monoclinic Na3Li3Lu4O9 (P21/m, #11) / hybrid DFT (HSE06) / calculated band gap 4.59 eV
double perovskite La2NiRuO6 / hybrid DFT (HSE06) / calculated band gap 1.65 eV
monoclinic Ba(IO3)2 (C2, #5) / DD-r2SCANH with spin-orbit coupling / calculated band gap 6.63 eV
β-FeP4 / hybrid DFT (HSE06) / calculated band gap 1.73 eV; vs lab value: FeP4 (monoclinic, P21/c): band gap 0.32 eV (300 K, thermal gap, twice the resistivity activation energy, resistivity vs temperature)
TiWO5 (P-1) / r2SCANh / calculated band gap 3.50 eV
orthorhombic BaNb2O6 (Pbam, #55) / hybrid DFT (HSE06) / calculated band gap 4.09 eV; vs lab value: BaNb2O6 (C2221): band gap 3.77 eV (powder, diffuse reflectance)
SbBO3 (Pc) / hybrid DFT (HSE06) / calculated band gap 4.74 eV
tetragonal Ba2CaMg2As2F4 (I4/mmm, #139) / hybrid DFT (HSE06) / calculated band gap 2.19 eV
tetragonal LiCdIn3As4 (P-4m2, #115) / r2SCAN+rVV10 / calculated band gap 0.00 eV
tetragonal InGa (P4/mmm, #123) / r2SCAN+rVV10 / calculated band gap 0.00 eV
rhombohedral Ca5Pb3Zr8O24 (R3, #146) / DFT (r2SCAN) / calculated band gap 3.97 eV
monoclinic SOF2 (P21/c, #14) / HSE06+D3 / calculated band gap 7.15 eV